According to PET-MAD-S 1.6 (machine-learned potential), CdSc₄Sb₄Se (R3m) (remark: without LO-TO splitting) has a highest phonon wavenumber at q = 0 (without LO–TO splitting) of 285 cm-1. According to PET-OMat-S (machine-learned potential), TiWMoCo (Imm2) (remark: without LO-TO splitting) has a highest phonon wavenumber at q = 0 (without LO–TO splitting) of 274 cm-1. At the DFT (PBEsol) level, CaO₆I₂ (C2/c) (remark: without LO-TO splitting) shows a highest phonon wavenumber at q = 0 (without LO–TO splitting) of 762 cm-1. At the SevenNet-0 (machine-learned potential) level, Pt₃Rh₂Al (Cmmm) (remark: without LO-TO splitting) shows a highest phonon wavenumber at q = 0 (without LO–TO splitting) of 275 cm-1. According to DFT (r2SCAN), C40 CrSi2 (P6222) (+1% uniaxial strain along [0001], other dimensions held) (remark: without LO-TO splitting) has a highest phonon wavenumber at q = 0 (without LO–TO splitting) of 481 cm-1. When CrSi2 (P6222) is measured, the highest zone-centre phonon is 456 cm⁻¹ (the highest Raman-active mode, at 295 K, by Raman spectroscopy, on a single crystal). According to rVV10, C₇H₇NO₃S (P1̄) (6 GPa) (remark: without LO-TO splitting) has a highest phonon wavenumber at q = 0 (without LO–TO splitting) of 3219 cm-1. According to PET-OMat-S (machine-learned potential), SnHg₃Se₄ (I4/mmm) (remark: without LO-TO splitting) has a highest phonon wavenumber at q = 0 (without LO–TO splitting) of 127 cm-1. According to MACE-MPA-0 (machine-learned potential), LiAlSnPbO₆ (R3) (remark: without LO-TO splitting) has a highest phonon wavenumber at q = 0 (without LO–TO splitting) of 618 cm-1. According to EAM (force field), TiAg6Al (Pmm2) (remark: without LO-TO splitting) has a highest phonon wavenumber at q = 0 (without LO–TO splitting) of 221 cm-1. At the DFT (PBEsol) level, Ru3Ni (P4/mmm) (remark: without LO-TO splitting) shows a highest phonon wavenumber at q = 0 (without LO–TO splitting) of 246 cm-1. At the SevenNet-l3i5 (machine-learned potential) level, TaNbBiO7F (Amm2) (remark: without LO-TO splitting) shows a highest phonon wavenumber at q = 0 (without LO–TO splitting) of 816 cm-1. At the PET-OMat-S (machine-learned potential) level, MgTaCoAu (P4mm) (remark: without LO-TO splitting) shows a highest phonon wavenumber at q = 0 (without LO–TO splitting) of 260 cm-1. According to PET-MAD-S 1.6 (machine-learned potential), B1 yttrium monoselenide (remark: without LO-TO splitting) has a highest phonon wavenumber at q = 0 (without LO–TO splitting) of 203 cm-1. According to DFT (PBEsol), Ti4MoWNi2 (P4/mmm) (remark: without LO-TO splitting) has a highest phonon wavenumber at q = 0 (without LO–TO splitting) of 310 cm-1. At the SevenNet-0 (machine-learned potential) level, Hf₄BC₃ (Pm3̄m) (remark: without LO-TO splitting) shows a highest phonon wavenumber at q = 0 (without LO–TO splitting) of 643 cm-1. According to DFT (PBEsol), MgLi₂TiS₄ (I4̄2m) (remark: without LO-TO splitting) has a highest phonon wavenumber at q = 0 (without LO–TO splitting) of 436 cm-1. At the DFT (PBEsol) level, Ga2NSb (P3m1) (at 10 GPa) (remark: without LO-TO splitting) shows a highest phonon wavenumber at q = 0 (without LO–TO splitting) of 606 cm-1. According to DFT (PBEsol), Al₄P₃Bi (I4̄2m) (remark: without LO-TO splitting) has a highest phonon wavenumber at q = 0 (without LO–TO splitting) of 425 cm-1. At the hybrid DFT (HSE06) level, Ba₃Ga₂Ge₂ (Immm) (remark: without LO-TO splitting) shows a highest phonon wavenumber at q = 0 (without LO–TO splitting) of 244 cm-1. According to PET-OMAD-S+D3(BJ) (machine-learned potential), Sb₄Se₃ (R3̄m) (remark: without LO-TO splitting) has a highest phonon wavenumber at q = 0 (without LO–TO splitting) of 187 cm-1. At the PET-OMat-S (machine-learned potential) level, Sc2Fe2Ge3 (Cmcm) (remark: without LO-TO splitting) shows a highest phonon wavenumber at q = 0 (without LO–TO splitting) of 307 cm-1. According to DFT (PBEsol), NbWPtCu (Pmm2) (remark: without LO-TO splitting) has a highest phonon wavenumber at q = 0 (without LO–TO splitting) of 235 cm-1. At the PET-MAD-S 1.6+D3(BJ) (machine-learned potential) level, PN₂F₅ (P1) (remark: without LO-TO splitting) shows a highest phonon wavenumber at q = 0 (without LO–TO splitting) of 2435 cm-1. According to MACE-MPA-0 (machine-learned potential), Lu₄AlSiNO₈ (P2₁/c) (remark: without LO-TO splitting) has a highest phonon wavenumber at q = 0 (without LO–TO splitting) of 1012 cm-1. At the PET-OMat-S (machine-learned potential) level, CaMnTeSO8 (P3m1) (remark: without LO-TO splitting) shows a highest phonon wavenumber at q = 0 (without LO–TO splitting) of 1076 cm-1. At the MACE-MPA-0 (machine-learned potential) level, TiTaMoCo (F-43m) (remark: without LO-TO splitting) shows a highest phonon wavenumber at q = 0 (without LO–TO splitting) of 232 cm-1. According to PET-OMAD-S (machine-learned potential), Pd5CdSb (P4/mmm) (remark: without LO-TO splitting) has a highest phonon wavenumber at q = 0 (without LO–TO splitting) of 220 cm-1. According to rVV10, C₃H₅N₃O₄ (Cc) (6 GPa) (remark: without LO-TO splitting) has a highest phonon wavenumber at q = 0 (without LO–TO splitting) of 3299 cm-1. Experimentally, C3H5N3O4 (Cc) at ambient pressure has a highest zone-centre phonon of 3142 cm⁻¹ (infrared). At the PET-MAD-S 1.6+D3(BJ) (machine-learned potential) level, C2H6O6 (P21/c) (at 3 GPa) (remark: without LO-TO splitting) shows a highest phonon wavenumber at q = 0 (without LO–TO splitting) of 3140 cm-1. In experiments on C2H6O6 (P21/c) at ambient pressure, the highest zone-centre phonon is 3498 cm⁻¹ (295 K, polarized infrared reflectance). According to MACE-MPA-0 (machine-learned potential), AgLaSe₂ (R3̄m) (remark: without LO-TO splitting) has a highest phonon wavenumber at q = 0 (without LO–TO splitting) of 146 cm-1. At the MACE-MPA-0 (machine-learned potential) level, Ga₈P₄As₃Sb (P3m1) (remark: without LO-TO splitting) shows a highest phonon wavenumber at q = 0 (without LO–TO splitting) of 358 cm-1. According to SevenNet-0 (machine-learned potential), LuCuBi₂ (P4/nmm) (remark: without LO-TO splitting) has a highest phonon wavenumber at q = 0 (without LO–TO splitting) of 127 cm-1.